Calculations on triclinic In$_{12}$C$_{2}$P$_{3}$N (space group P1, #1) (biaxially strained by +2.4% in the (001) plane) with MACE-MPA-0 (machine-learned potential) yield a mean atomic volume of 22.1 Å3/atom.
With SevenNet-0 (machine-learned potential), we obtain for tetragonal BaMgSbH (space group P4/nmm, #129) a mean atomic volume of 26.3 Å3/atom.
With r²SCAN, we obtain for trigonal CGe$_{13}$Si$_{2}$ (space group P3m1, #156) a mean atomic volume of 21.1 Å3/atom.
Calculations on orthorhombic Sc$_{3}$ZnO (space group Cmcm, #63) with HSE06 yield a mean atomic volume of 16.8 Å3/atom.
Calculations on trigonal Cu$_{2}$AsCl (space group P3m1, #156) (at p = 3 GPa) with GGA-PBEsol yield a mean atomic volume of 15.9 Å3/atom.
Calculations on LiFeHfTiO6 (space group R3) with HSE06 yield a mean atomic volume of 10.7 Å3/atom.
With r²SCAN, we obtain for YAgAl (space group P63/mmc) a mean atomic volume of 21.6 Å3/atom.
With r²SCAN+rVV10, we obtain for trigonal Zr$_{2}$PdCu$_{3}$Al$_{2}$ (space group P3m1, #156) a mean atomic volume of 15.6 Å3/atom.
Calculations on monoclinic TiPtNi$_{2}$Si$_{4}$ (space group Pm, #6) (under uniaxial strain of -3% in the [001] direction) with WC yield a mean atomic volume of 13.6 Å3/atom.
With GGA-PBEsol, we obtain for Sr3Ge2O7 (space group I4/mmm) a mean atomic volume of 12.1 Å3/atom.
With r²SCAN, we obtain for W5VN6 (space group P3m1) a mean atomic volume of 11.5 Å3/atom.
Calculations on W2TiO6 (space group P-6m2) with rVV10 yield a mean atomic volume of 11.9 Å3/atom.
Calculations on rhombohedral CaNiAl$_{4}$Ge$_{2}$ (space group R$\bar{3}$m, #166) with PET-OMat-S (machine-learned potential) yield a mean atomic volume of 19.3 Å3/atom.
Calculations on rhombohedral SnB$_{2}$MoO$_{6}$ (space group R$\bar{3}$, #148) with r²SCAN yield a mean atomic volume of 11.5 Å3/atom.
With PET-OMat-S (machine-learned potential), we obtain for tetragonal ScCr$_{2}$Ge$_{2}$ (space group I4/mmm, #139) (biaxially strained by -1.5% in the (001) plane) a mean atomic volume of 15.6 Å3/atom.
Calculations on BaMgSeSO8 (space group R3) with HSE06 yield a mean atomic volume of 13.5 Å3/atom.
With r²SCAN, we obtain for Al4ZrGeSe10 (space group Amm2) a mean atomic volume of 24.5 Å3/atom.
With PET-OMat-S (machine-learned potential), we obtain for tetragonal MnS (space group P4$_{2}$/mnm, #136) (remark: not the ground state) a mean atomic volume of 23.6 Å3/atom. Measurements on MnS (F-43m) find a volume of 21.95 Å³/atom (diffraction).
With PET-OMAD-S (machine-learned potential), we obtain for Ir3AgCu4 (space group Cm) (+1% biaxial strain in the (001) plane) a mean atomic volume of 13.3 Å3/atom.
With OFR2, we obtain for Rb2HCl (space group P4/mmm) a mean atomic volume of 31.9 Å3/atom.
With HSE06, we obtain for MgTaAg6 (space group P4/mmm) a mean atomic volume of 17.8 Å3/atom.
Calculations on tetragonal Nb$_{5}$Ru (space group P4/mmm, #123) with r²SCAN yield a mean atomic volume of 17.2 Å3/atom.
With r²SCAN, we obtain for trigonal CrWMo$_{2}$C$_{2}$N$_{2}$ (space group P$\bar{3}$m1, #164) a mean atomic volume of 9.8 Å3/atom.
With r²SCAN, we obtain for orthorhombic Cu$_{3}$Ta$_{13}$ (space group Amm2, #38) a mean atomic volume of 17.0 Å3/atom.
With vdW-DF-C09, we obtain for cubic CsSbN$_{2}$ (space group Fd$\bar{3}$m, #227) a mean atomic volume of 22.9 Å3/atom.
Calculations on orthorhombic Sc$_{4}$SnSe$_{3}$ (space group Cmmm, #65) (biaxially strained by -2.25% in the (010) plane) with HSE06 yield a mean atomic volume of 20.7 Å3/atom.
With GGA-PBEsol, we obtain for orthorhombic Pb$_{2}$CSn (space group Ama2, #40) (biaxially strained by +1.5% in the (001) plane) a mean atomic volume of 25.8 Å3/atom.
Calculations on triclinic C$_{8}$H$_{8}$OSe$_{2}$ (space group P$\bar{1}$, #2) (at p = 0.5 GPa) with rVV10 (remark: doubtful: the cell isn't fully relaxed) yield a mean atomic volume of 10.5 Å3/atom.
With GGA-PBEsol, we obtain for triclinic AgCuHgGeTe$_{4}$ (space group P1, #1) a mean atomic volume of 29.7 Å3/atom.
Calculations on rammelsbergite (NiAs$_{2}$) (space group Pnnm, #58) (biaxially strained by +1.5% in the (001) plane) with GGA-PBEsol yield a mean atomic volume of 16.3 Å3/atom. As measured, unstrained NiAs2 (Pnnm) has a volume of 16.29 Å³/atom (diffraction).
With PET-MAD-S 1.6+D3(BJ) (machine-learned potential), we obtain for C3H12TlN (space group R3m) (at 3 GPa) a mean atomic volume of 8.6 Å3/atom.
Calculations on orthorhombic MgNi$_{2}$ (space group Pnma, #62) with HSE06 yield a mean atomic volume of 12.4 Å3/atom. Experiment gives MgNi2 (P63/mmc) a volume of 13.29 Å³/atom (diffraction).